Task: estimate the r2SCAN+rVV10 result for ordered Ba₀.₅Sr₀.₅CO₃ (R3m, #160).
Answer: formation energy -2.5 eV/atom

Task: estimate the r2SCAN+rVV10 result for Rb₂ReBr₆ (Fm-3m, #225).
Answer: formation energy -1.2 eV/atom

Q: What does r2SCAN+U give for LuAc₂WO₆ (P2₁/c, #14)?
A: The formation energy is -3.3 eV/atom.

Experimentally, SrMnO3 (4H hexagonal perovskite, P63/mmc) has a band gap of 2.5 eV (film, UV-Vis transmission).
Task: estimate the HSE06 hybrid DFT result for 4H-SrMnO₃.
Answer: theoretical least direct gap 3.60 eV and density 5.47 g/cm³

Task: estimate the r2SCAN meta-GGA result for NiAsP (P2₁, #4).
Answer: density 6.19 g/cm³, energy above competing phases 31 meV/atom, cohesive energy 3.96 eV/atom and states at Fermi level 0.13 per eV per atom

Q: What does r2SCAN meta-GGA give for Fe3Si4As3 (R-3m)?
A: The formation energy is 0.0 eV/atom.

Q: What does r2SCAN meta-GGA give for LuNi₅ (P6/mmm, #191)?
A: The shear modulus is 83.6 GPa and the Young's modulus is 216 GPa.

Task: estimate the r2SCAN meta-GGA result for SrCaSi (Pnma, #62).
Answer: electronic permittivity by r2SCAN 12.17

Task: estimate the r2SCANh result for Fe₂GeS₄ (I-42m, #121).
Answer: magnetic moment 0.0 μB/atom

Q: What does DFT (PBE) give for TmPt (Pm-3m, #221)?
A: The density is 14.75 g/cm³, the energy above competing phases is 54 meV/atom and the states at Fermi level is 0.51 per eV per atom.

Q: What does rev-vdW-DF2 give for Sn₄SF₆ (R3, #146)?
A: The volume is 19 Å³/atom.

When RbBr (Fm-3m) is measured, the volume is 40.65 Å³/atom (diffraction).
Task: estimate the the RPA on the volume (on PBEsol's orbitals) result for rock-salt RbBr (Fm-3m).
Answer: volume by the RPA 40.23 Å³ per atom

Q: What does r2SCAN+U give for CaCoO₂ (R-3m, #166)?
A: The magnetic moment is 0.0 μB/atom.

Task: estimate the DFT (PBE) result for GdAu₄In (F-43m, #216).
Answer: magnetic moment 1.2 μB/atom

Q: What does r2SCAN meta-GGA give for CaMg4ZnP4 (P3m1)?
A: The magnetic moment is 0.0 μB/atom.

Task: estimate the r2SCAN meta-GGA result for Li₃SF (Pm-3m, #221).
Answer: formation energy -2.1 eV/atom